Computed values

Sr3LuInO6 (space group R-3c, No. 167) was studied in r2SCAN meta-GGA, where its atomic volume equals 15 Å³/atom. Sr8Hf2TiGe5O24 (space group I41/amd) was studied in r2SCAN meta-GGA, where its modulus of rigidity (G) equals 124 GPa and its Young modulus equals 306 GPa. Within RPBE, the (001) surface of Co3Pt (space group P2/m) (slab: large) is found to have a RPBE adsorption energy of O of 1.01 eV. Within r2SCAN meta-GGA, the (011) face of Y2BiInS6 (space group Ibca, No. 73) is found to have a surface energy of 0.5 J m⁻². Cs3(CO3)Cl (space group R-3c) was studied in r2SCAN+rVV10, where its formation energy equals -2.0 eV/atom. The (011) face of La3Mg4Cd4Hf2Ta3O24 (space group P1, No. 1) was studied in r2SCAN meta-GGA, where its surface energy equals 1.3 J m⁻². The (105) face of Ba3Cu2Sc2O5Te2 (space group I4/mmm, No. 139) was studied in r2SCAN meta-GGA, where its surface energy equals 0.7 J m⁻². Within HSE06 hybrid DFT, Sr3Zn2As2S2 (space group R-3m) is found to have a computed Eg of 1.5 eV. Within r2SCAN meta-GGA, TiMnSb (space group Pnma, No. 62) is found to have a formation energy of -0.4 eV/atom. Na6SbAsO6 (space group Fmm2, No. 42) was studied in r2SCAN meta-GGA, where its formation energy equals -1.7 eV/atom. Within r2SCAN+U+rVV10, BaMoO4 (barium molybdate) (space group Ia-3d, No. 230) is found to have an atomic volume of 19 Å³/atom. Experimentally, BaMoO4 (I41/a) has a volume of 16.67 Å³/atom (298 K, diffraction). Li2HfI6 (space group R-3, No. 148) was studied in HSE06+D3, where its computed smallest valence-to-conduction band separation at the same k-point equals 2.98 eV, its computed SOC-corrected band gap equals 2.46 eV, its density equals 5.58 g/cm^3 and its energy above the lowest-energy combination of other phases equals -31 meV/atom. CaC2 (space group P-3m1) was studied in r2SCAN+rVV10, where its compression modulus equals 69 GPa. In the lab, CaC2 (CaC2-I, tetragonal, I4/mmm) shows a bulk modulus of 62 GPa (powder, in situ high-pressure XRD). Ti4Ni11Pt (space group C2/m, No. 12) was studied in r2SCAN meta-GGA, where its density equals 9.12 g/cm^3, its energy above the lowest-energy combination of other phases equals 9 meV/atom, its atomisation energy per atom equals 5.23 eV/atom and its Fermi-level density of states equals 0.16 per eV per atom. Germanium on the arsenic site (Ge_As) in MgBeSi2As4 (space group I-4, No. 82) was studied in the study of a defect (r2SCAN, along one configuration coordinate), where its total Huang-Rhys (HR) factor of the defect centre equals 8.3 and its RT width of the acceptor PL band equals 0.30 eV. Hf4SeS (space group P4mm, No. 99) was studied in r2SCAN meta-GGA, where its atomic volume equals 20 Å³/atom. Within r2SCAN+rVV10, La2NI2 (space group R-3m, No. 166) is found to have an atomic volume of 30 Å³/atom. Within r2SCAN meta-GGA, the (21-30) face of BeTiN2 (space group P63mc, No. 186) is found to have a surface energy of 1.5 J m⁻². Within HSE06 hybrid DFT, AgGa5Se8 (space group P1, No. 1) is found to have a computed Eg of 1.7 eV. Be2Si3CN4 (space group P-4m2, No. 115) was studied in r2SCAN meta-GGA, where its electron effective mass m* equals 0.58 m₀. Within r2SCAN+U, SnV2O7 (space group Pa-3, No. 205) is found to have a density of 3.28 g/cm^3 and an energy above the lowest-energy combination of other phases of 2 meV/atom. xenotime yttrium phosphate (space group I41/amd, No. 141) was studied in HSE06 hybrid DFT, where its computed Eg equals 7.8 eV. In experiments on it, the optical gap is 8.55 eV (powder, 7 K, exciton peak in VUV luminescence excitation spectrum). Within HSE06 hybrid DFT, anti-Ruddlesden-Popper Ba4Sb2O (space group I4/mmm) is found to have a computed smallest valence-to-conduction band separation at the same k-point of 1.19 eV. Within DD-r2SCANH with spin-orbit coupling, Li3Ga4AsTe6 (space group R3, No. 146) is found to have a difference between the lowest direct and fundamental band gaps (E_dir − Eg) in DD-r2SCANH of 0.00 eV. Within HSE06+D3, a neutral sulfur-site vacancy (V_S) in TlBi3In7SbS18 (space group Pm, No. 6) (S-rich limit) is found to have an E_form of 1.0 eV. Zn4Te3Se (space group P-43m, No. 215) was studied in HSE06 hybrid DFT, where its computed smallest valence-to-conduction band separation at the same k-point equals 2.08 eV and its computed SOC-corrected band gap equals 1.81 eV. Ag2Te (space group Fd-3m) was studied in r2SCAN+rVV10, where its compression modulus equals 57 GPa. As measured, Ag2Te (monoclinic beta-Ag2Te, P21/c) has a bulk modulus of 66.48 GPa (powder, 300 K, high-pressure XRD). Within DFT (PBEsol), CsLaIr4Ge2Si2 (space group P4/mmm, No. 123) is found to have a formation energy of -0.7 eV/atom. Within r2SCAN meta-GGA, TiPt5Si (space group Cm, No. 8) is found to have a computed Eg of 0.0 eV. The (110) face of CsK5B12O20Br2 (space group Pm, No. 6) was studied in r2SCAN meta-GGA (remark: may be polar), where its surface energy equals 0.5 J m⁻². The (301) face of IrF3 (iridium trifluoride) (space group Im-3, No. 204) was studied in r2SCAN+rVV10 (remark: may be polar), where its surface energy equals 0.9 J m⁻². LiSr5GdMg5O12 (space group P21, No. 4) was studied in r2SCAN meta-GGA, where its modulus of rigidity (G) equals 62 GPa and its Young modulus equals 156 GPa.